Formula; Symmetry; Case; Method; Remark; Result; lab value
CaF2; P4/mmm; -; SevenNet-l3i5+D3(BJ) (machine-learned potential); -; average volume per atom 14 Å³ per atom; CaF2 (Fm-3m): volume = 13.59 Å³/atom (298 K, diffraction)
LaCo10Ga3; Fmm2; -; GGA-PBE; -; average volume per atom 13 Å³ per atom; -
VNiSi; F-43m; -; WC; -; formation energy -0.4 eV/atom; -
coccinite (HgI2); -; -; r2SCAN+D4; -; hole effective mass m_h* harmonically averaged over directions 0.504 m_0; HgI2 (phase not stated): hole mass = 1.025 m_e (in the basal plane, polaron mass, at 5 K or lower, cyclotron resonance)
PtCd2; Fm-3m; -; MS2; -; "DOS within ~0.2 eV of E_F 0.309 states/eV per atom; mean Fermi velocity ⟨v_F⟩ 10.51 10⁵ m/s"; -
Zr3Ni3Sb4; I-43d; at 2.5 GPa; PET-OMAD-S (machine-learned potential); without LO-TO splitting; top zone-centre optical mode 288 cm⁻¹; -
MgSc2C2; P-6m2; -0.5% biaxial strain in the (0001) plane; AM05; -; "energy difference ΔE with respect to the unstrained lattice 0.661 meV per atom; mean biaxial stress (tension positive) -1.262 GPa"; -
rock-salt CsF; Fm-3m; -; r²SCAN; -; calculated lowest direct bandgap 6.214 eV; -
hexagonal GeSb2Te4; R-3m; -; rev-vdW-DF2; -; "a-axis length 4.301 angstrom; lattice parameter c 39.32 angstrom; D_calc 6.538 g/cc; mean nearest-neighbour (NN) spacing 3.014 angstrom; shortest Ge nearest-neighbor distance 2.974 angstrom"; a = 4.25, c = 41 Å (selected-area electron diffraction), density = 6.467 g/cm³ (stable, layered, calculated from lattice parameters)
In2O; Pn-3m; -; GGA-PBEsol; -; "DOS within ~0.2 eV of E_F 0.526 states/eV per atom; C11 74.04 GPa; C12 48.48 GPa; C44 -11.79 GPa"; -
TiS; F-43m; -; GGA-PBEsol; doubtful: it includes the strain energy of another functional's geometry; energy relative to the R-3m phase 496.3 meV per atom; -
MgZnO2; R-3m; -; SevenNet-l3i5 (machine-learned potential); -; formation energy -2.0 eV/atom; -